DFT results

| Compound | Space group | System | Method | Remark | Result | experiment |
|---|---|---|---|---|---|---|
| clinopyroxene InNaGe₂O₆ | - | - | DFT-HSE06 | - | lattice constant a 10.29 Å; b-axis lattice constant 9.213 Å; c 5.634 Å | a = 10.222, b = 9.181, c = 5.593 Å (single crystal, 293 K, single-crystal X-ray diffraction, on the paper's own axes) |
| L10 VIr | P4/mmm | Al substituting for Ir, 1 in 16 | DFT-r2SCAN | - | lattice constant a 2.732 Å; c 3.665 Å; average distance from the dopant site to its 12 nearest neighbors 2.736 Å; ΔV/V (per-atom volumes) 0.241 % | - |
| CdGeTeO₆ | P312, No. 149 | - | DFT-r2SCAN | - | lattice constant a 5.050 Å; c 4.876 Å; volumetric mass density 6.301 g cm⁻³; mean distance to the closest neighbouring atom 1.950 Å; minimum distance between any two atoms 1.899 Å | - |
| HgSbTeI | Cm | Al substituting for Hg, 1 in 6 | DFT-r2SCAN | - | lattice constant a 12.17 Å; b-axis lattice constant 4.464 Å; c 5.338 Å; average distance from the dopant site to its 2 nearest neighbors 2.631 Å; ΔV/V (per-atom volumes) -1.090 % | - |
| Hf-Ni compound Hf₂Ni | I4/mcm, No. 140 | - | DFT-r2SCAN | - | lattice constant a 6.375 Å; c 5.232 Å; volumetric mass density 12.98 g cm⁻³; mean distance to the closest neighbouring atom 2.683 Å; minimum distance between any two atoms 2.616 Å | a = 6.405, c = 5.252 Å |
| SnZnCu₂S₂Te₂ | Fmm2, No. 42 | - | DFT-r2SCAN | - | lattice constant a 8.077 Å; b-axis lattice constant 8.234 Å; c 11.55 Å; volumetric mass density 5.449 g cm⁻³; mean distance to the closest neighbouring atom 2.418 Å; average bond length from S to its 4 closest atoms 2.388 Å | - |
| Cs₆OTe₂ | Fm3̄m, No. 225 | As_Te defect, 25% As doping | DFT-r2SCAN | doubtful: the run may have ended in a false, metastable or unconverged electronic or spin state | lattice constant a 11.52 Å; average distance from the dopant site to its 12 nearest neighbors 4.060 Å; ΔV/V (per-atom volumes) -1.365 % | - |
| Mn-Fe-Ni compound MnFe₂Ni | P3m1, No. 156 | - | DFT-r2SCAN | - | lattice constant a 2.602 Å; c 8.421 Å; volumetric mass density 7.575 g cm⁻³; mean distance to the closest neighbouring atom 2.541 Å; minimum distance between any two atoms 2.510 Å | - |
| plutonium platinum silicide (PuPt₂Si₂) | Cmme, No. 67 | Sb_Si defect (4-fold site), 1 out of 12 | DFT-PBEsol | not the ground state | lattice constant a 5.974 Å; b-axis lattice constant 5.987 Å; c 9.771 Å; average distance from the dopant site to its 4 nearest neighbors 2.577 Å; ΔV/V (per-atom volumes) 2.361 % | - |
| strontium vanadium oxide (SrVO₃) | P2₁/m, No. 11 | - | DFT-HSE06 | - | lattice constant a 5.853 Å; b-axis lattice constant 3.986 Å; c 6.952 Å; volumetric mass density 4.088 g cm⁻³; mean distance to the closest neighbouring atom 1.911 Å; ∠(a, c) of the conventional cell 110.8 ° | - |
| VMo3Ge5Si3 | Pm | Al substituting for Ge (site 1 of 5), 1 in 10 | DFT-r2SCAN | - | lattice constant a 6.250 Å; b-axis lattice constant 3.353 Å; c 8.560 Å; average distance from the dopant site to its 10 nearest neighbors 2.750 Å; ΔV/V (per-atom volumes) 0.054 % | - |
| Ba2HfS4 | P21/m | As substituting for S (site 1 of 3), 1 in 16 | DFT-r2SCAN | - | lattice constant a 7.285 Å; b-axis lattice constant 7.050 Å; c 8.899 Å; average distance from the dopant site to its nearest neighbor 2.580 Å; ΔV/V (per-atom volumes) 0.854 % | - |
| ScNiAl4 | P21/m | - | DFT-r2SCAN | - | lattice constant a 3.956 Å; b-axis lattice constant 6.526 Å; c 7.698 Å; volumetric mass density 3.658 g cm⁻³; mean distance to the closest neighbouring atom 2.496 Å; ∠(a, c) of the conventional cell 104.9 ° | - |
| GeS2 | P42/nmc | Sn substituting for S, 1 in 16 | r²SCAN+D3(BJ) | - | lattice constant a 3.502 Å; c 11.41 Å; average distance from the dopant site to its 2 nearest neighbors 2.690 Å; ΔV/V (per-atom volumes) 5.486 % | - |
| Cu3AsS4 | P-43m, no. 215 | boron replacing copper, 1 in 12 | DFT-r2SCAN | - | lattice constant a 5.253 Å; average distance from the dopant site to its 4 nearest neighbors 1.906 Å; ΔV/V (per-atom volumes) -0.274 % | - |
| monoclinic Ga₂S₃ | Cc, No. 9 | Li_Ga defect (site 1 of 2), 1 out of 24 | DFT-r2SCAN | - | lattice constant a 11.30 Å; b-axis lattice constant 6.433 Å; c 7.001 Å; average distance from the dopant site to its 4 nearest neighbors 2.392 Å; ΔV/V (per-atom volumes) -0.320 % | - |